Computed values

rev-vdW-DF2 gives AuTlO<sub>2</sub> in P4mm a formation energy of -0.25 eV per atom.

DFT-r2SCAN gives ordered Hf<sub>0.5</sub>Zr<sub>0.5</sub>O<sub>2</sub> in I-4m2 (shear strain of +1.5% between the [110] and [001] directions) an energy relative to the unstrained cell of 0.236 meV/atom and a shear stress of 0.357 GPa.

non-SCC DFTB+LJ (tight binding) gives a free-standing 2D crystal of MoS<sub>2</sub> (in-plane ε<sub>xx</sub> = ε<sub>yy</sub> = +3%) a lowest optical phonon at the zone centre (negative if imaginary) of 478.0 cm⁻¹.

r2SCAN+rVV10 gives Ba<sub>3</sub>HfTi<sub>2</sub>O<sub>9</sub> in P4mm (-2% uniaxial strain parallel to [001]) a mean electron effective mass of 0.70 electron masses.

PET-MAD-S 1.6+D3(BJ) (machine-learned potential) gives ordered InP<sub>0.8</sub>As<sub>0.2</sub> in I-4m2 (+1.5% (001) biaxial strain) a volume of 26.2 Å³ per atom.

rigid-ion Morse (force field) predicts that ordered Sn<sub>0.5</sub>Ge<sub>0.5</sub>O<sub>2</sub> in Pmn2<sub>1</sub> (+1.5% uniaxial strain parallel to [100]) has a volume of 10.7 Å³ per atom.

DFT-r2SCAN predicts that SbNb2AsO10 in Pm (+1.2% biaxial strain in the (001) plane) (remark: doubtful: the gap is so narrow that the bands may be crossed or inverted) has a theoretical smallest direct gap of 0.476 eV.

DFT-r2SCAN predicts that ZrN in P63/mmc (remark: without LO-TO splitting) has a highest zone-center phonon frequency of 623 cm⁻¹.

DFT-PBEsol gives LiGaSTe in Aem2 (remark: doubtful) a hole mass (harmonic mean over directions) of 0.766 m_e.

rSCAN predicts that LaCu<sub>2</sub> in P6/mmm has a formation energy of -0.20 eV per atom.

DFT-PBEsol predicts that ilmenite-type LiNbO<sub>3</sub> in R-3 has a lattice constant a of 5.193 Å, a lattice constant c of 14.16 Å, a density of 4.456 g/cm³, a mean distance to the nearest neighbour of 1.936 Å, a shortest distance from Li to its first shell of neighbours of 2.135 Å and a longest distance from Li to its first shell of neighbours of 2.235 Å. In experiments on LiNbO3 (R-3), a = 5.212, c = 14.356 Å (powder, Powder X-ray Rietveld refinement). In experiments on LiNbO3 (point group 3m, R3c), the density is 4.7 g/cm³ (single crystal).

PET-MAD-S 1.6 (machine-learned potential) gives NbSiC<sub>2</sub> in P6<sub>3</sub>mc a lowest optical phonon at the zone centre (negative if imaginary) of 93.58 cm⁻¹.

DFT (LDA) predicts that La<sub>2</sub>Pt<sub>3</sub>Pd<sub>3</sub> in P-4m2 has a lattice constant a of 4.140 Å, a lattice constant c of 8.232 Å, a density of 13.91 g/cm³, a mean distance to the nearest neighbour of 2.917 Å, a shortest distance from Pt to its first shell of neighbours of 2.916 Å and a longest distance from Pt to its first shell of neighbours of 2.928 Å.

DFT-PBE gives wurtzite GaP in P6<sub>3</sub>mc a lattice constant a of 3.882 Å, a lattice constant c of 6.395 Å, a density of 4.008 g/cm³ and a mean distance to the nearest neighbour of 2.381 Å. When GaP (F-43m) is measured, the density is 4.13 g/cm³ (theoretical density). When GaP (P63mc) is measured, a = 3.842, c = 6.335 Å (nanostructure, synchrotron X-ray diffraction).

DFT-PBEsol predicts that InP (shear strain of +2.4% between the [110] and [001] directions) (remark: without LO-TO splitting) has a highest zone-center phonon frequency of 301 cm⁻¹. As measured, unstrained InP (zincblende, F-43m) has a highest zone-centre phonon of 308.2 cm⁻¹ (4.2 K, quoted from earlier work).

DFT-r2SCAN predicts that a free-standing 2D crystal of ordered Mg<sub>0.5</sub>Cd<sub>0.5</sub>Cl<sub>2</sub> has an electron affinity of 3.26 eV.